Computed values

Formula  Space group  System  measured  Functional  Formation energy [eV per atom]
Rb2ThSi3O9  P63/m  -  -  r²SCAN  -3.12
CrBr2F2  Cmmm  -  -  r²SCAN+rVV10  -1.84
LiVN2  R-3m  -  -  r²SCAN+rVV10  -0.98
Tl2AgSbSe4  I-42m  -  -  r²SCAN  -0.31
scheelite-type europium orthoniobate  -  -  -  HSE06  -3.00
Li2Sr2C6Se3  P-3m1  -  -  r²SCAN+rVV10  -1.00
CdXe2Br2  R-3m  -  -  r²SCAN+D4  -0.67
Na2CrO4 (disodium chromate)  Cmcm  -  formation enthalpy = -1334 kJ/mol (298 K)  r²SCAN+rVV10  -2.09
MoNiAs2  P63/mmc  spin-unpolarized  -  r²SCAN  -0.32
alpha-tungstic oxide  P4/ncc  -  WO3 (monoclinic, P21/c): formation enthalpy = -2.184 eV/atom (298 K)  r²SCAN  -2.31
Ni2In-type magnesium silicide  -  -  Mg2Si (Fm-3m): formation enthalpy = -67 kJ/mol, or -0.23 eV/atom  GGA-PBE  0.00
BaZnH4  F-43m  -  -  r²SCAN  -0.37